First-principles data

At the MS2 level, chalcopyrite LiGaTe2 (space group I-42d) shows a calculated least direct gap of 2.15 eV. As measured, it has a band gap of 2.31 eV (chalcopyrite).

According to vdW-DF2, orthoferrite samarium ferrite (space group Pnma) has a volume of 12.5 Å³ per atom. As measured, SmFeO3 (Pnma) has a volume of 11.64 Å³/atom (296 K, diffraction).

According to B3LYP, SbSeI (space group Pnma) (remark: it relaxed far from the starting structure) has a volume of 45.4 Å³ per atom. When it is measured, the volume is 31.15 Å³/atom (diffraction).

According to r2SCAN0, BaIn2O4 (space group P21/c) (on the r2SCAN structure) has a calculated least direct gap of 3.77 eV. Experimentally, it has a band gap of 2.8 eV (monoclinic, powder, diffuse reflectance).

At the PBE+D3 level, K2SO4 (sulfate of potash) (space group Pnma) (remark: without LO-TO splitting) shows a highest zone-center phonon of 1124 cm⁻¹. When K2SO4 (Pnma) is measured, the highest zone-centre phonon is 1146 cm⁻¹ (powder, Raman).

At the MS2 level, cubic cadmium(II) telluride shows a lattice constant a of 6.506 Å. Experiment gives CdTe (F-43m) a = 6.481 Å.

According to MS2, BaSrTi2O6 (BST 50/50) (space group Fm-3m) has a formation energy of -3.26 eV per atom.

At the HSE06 level, cubic Laves phase yttrium dialuminide shows a volume of 20.2 Å³ per atom.

At the HSE06+D3 level, alpha-lithium iridate (space group C2/m) shows an isotropic shear modulus of 60.9 GPa, an isotropic Young's modulus of 157 GPa, an isotropic Poisson's ratio of 0.289, an elastic constant C11 of 190 GPa, an elastic constant C12 of 102 GPa and an elastic constant C13 of 71.8 GPa.

At the PBE+U level, SmCrO3 (space group Pnma) (remark: in its own antiferromagnetic order; 4f moments left out) shows a magnetic moment of 0.00 μB per atom.

According to G0W0 from r2SCAN, plus r2SCAN's shift by spin-orbit coupling, ZrGeTe4 (space group Cmc21) (on the r2SCAN+rVV10 structure) has a calculated band gap of 0.68 eV. Measurements on it find a band gap of 0.5 eV (photoresponse onset).

According to r2SCAN0, Cd4P2I3 (space group Pbca) has a calculated band gap of 3.30 eV.

According to BLYP, Sr2Co2O5 (space group Ima2) has a magnetic moment of 0.11 μB per atom.

At the r2SCAN+D4 level, EuIrGe3 (space group I4mm) (remark: in its own antiferromagnetic order) shows a magnetic moment of 0.00 μB per atom. When it is measured, the saturation moment per atom is 1.4 μB (single crystal, in a saturating field, high-field magnetization).

At the vdW-DF-cx level, alpha-beryllium dihydride (space group Ibam) shows a formation energy of -0.07 eV per atom. When BeH2 (phase not stated) is measured, the formation enthalpy is -19 kJ/mol (298 K).

According to HSE06+D3, BaEr2ZnO5 (space group Pnma) (remark: of the electrons alone, at long wavelengths) has a refractive index of 1.99 and a birefringence of 0.0148.

According to OFR2, orthorhombic diruthenium trisilicide has a formation energy of -0.58 eV per atom.

According to r2SCANh, Ce15B8N25 (space group R-3c) has a lattice constant a of 14.233 Å and a lattice constant c of 20.905 Å. Experimentally, it has a = 14.5, c = 21.155 Å (diffraction).

At the revPBE+D3 level, C14 TiCr2 (space group P63/mmc) shows a bulk modulus of 216 GPa. Measurements on it find a bulk modulus of 159 GPa (C14).

At the HSE06+D3 level, Co3S4 (cobalt(II,III) sulfide) (space group Fd-3m) shows a calculated least direct gap of 2.18 eV.

According to LAK, rock-salt NaCl (space group Fm-3m) has a formation energy of -2.19 eV per atom. Experimentally, NaCl (Fm-3m) has a formation enthalpy of -411.15 kJ/mol (halite, 298 K).

According to HSEsol, LuMnO3 (lutetium manganite) (space group P63cm) has an elastic constant C33 of 384 GPa, an elastic constant C44 of 112 GPa and an elastic constant C66 of 61.7 GPa.

At the HSEsol level, NaSi3BO8 (space group P-1) shows a lattice constant a of 6.790 Å, a lattice constant b of 7.174 Å, a lattice constant c of 7.417 Å, a cell angle α of 115.19 degrees, a cell angle β of 100.70 degrees and a cell angle γ of 107.11 degrees. Experiment gives it a = 7.839, b = 12.373, c = 6.807 Å (triclinic feldspar, B ordered in T1o, single crystal, 300 K, C-1 setting, single-crystal X-ray diffraction, on the paper's own axes).

According to HSE06, lacunar spinel GaV4Se8 (space group F-43m) has a magnetic moment of 0.54 μB per atom. Experimentally, GaV4Se8 (rhombohedral distorted lacunar spinel, R3m) has a saturation moment per atom of 0.06538 μB (1.8 K, SQUID magnetometry).